Au3Cu2In in Cmmm, (010) surface, 6.5 Å film | WC | density of states within about 0.2 eV of the Fermi level 0.307 states/eV per atom
monoclinic Ti2Te3 in C2/m, No. 12, (010) surface plane, d_slab = 5.6 Å | TM | density of states within about 0.2 eV of the Fermi level 0.632 states/eV per atom
AlB2-type YB2 in P6/mmm, No. 191 | HSE06 | theoretical band gap 0.00 eV [lab value: band gap = 0 eV (metallic, no gap)]
rhombohedral YSc3Ni4 in R-3m, No. 166, (10-10) surface plane, d_slab = 6.4 Å | PBEsol | density of states within about 0.2 eV of the Fermi level 0.831 states/eV per atom
rhombohedral Zn7S4Se3 in R3, No. 146, I incorporated on the Se sublattice, 1 of 6 replaced | rMS-RPBEl (remark: doubtful: it includes the strain energy of another functional's geometry) | substitution energy 2.50 eV
orthorhombic Ga3AlAs4 in Pmm2, No. 25, Si incorporated on the Ga sublattice (site 2 of 2), 1 of 12 replaced | LDA (remark: doubtful) | substitution energy 1.50 eV
Fe3Ni8 in C2/m | PBEsol (remark: without LO-TO splitting) | highest zone-center phonon frequency 285 cm⁻¹
VMo4GeSi2 in I4/mcm, (101) surface, 4.3 Å film | HSE06 | work function 4.44 eV
tetragonal InGa3N4 in I-42m, No. 121, neutral missing N atom, simulation box of 32 atoms | r²SCAN+rVV10+SOC | theoretical widest gap near the Fermi level 1.845 eV | theoretical gap between filled and empty levels 0.000 eV [lab value: In0.25Ga0.75N (alloy, wurtzite, P63mc): band gap = 2.71 eV (film, spectroscopic ellipsometry)]
orthorhombic GdSeO3Cl in Pnma, No. 62, (010) surface plane, d_slab = 3.5 Å | PBEsol+SOC | largest spin moment on one atom 6.727 μB | largest orbital moment on one atom, in size 0.020 μB
triclinic BaAg2SnS3Te in P1, No. 1 | PBEsol | volume 26.3 Å³ per atom
tetragonal Al2PSb in I-42d, No. 122, (110) surface plane, d_slab = 6.2 Å | r2SCAN | theoretical smallest direct gap 0.357 eV
triclinic In4Hf3O12 in P1, No. 1 | DSH | median energy of the optical transitions 11.21 eV
tetragonal La2AgAu3Sn4 in P-4m2, No. 115, neutral missing Au atom (5-fold site), 30-atom supercell, elemental reference states | HSE06 (remark: doubtful: it includes the strain energy of another functional's geometry) | formation energy 0.93 eV
orthorhombic Pd7CuP2 in Fmmm, No. 69, Au incorporated on the Pd sublattice (12-fold site), 1 of 21 replaced | MACE-MPA-0 (machine-learned potential) | substitution energy 0.11 eV
rhombohedral Sc2AsSe in R-3m, No. 166, (11-20) surface plane, d_slab = 3.8 Å | HISS | theoretical band gap 0.00 eV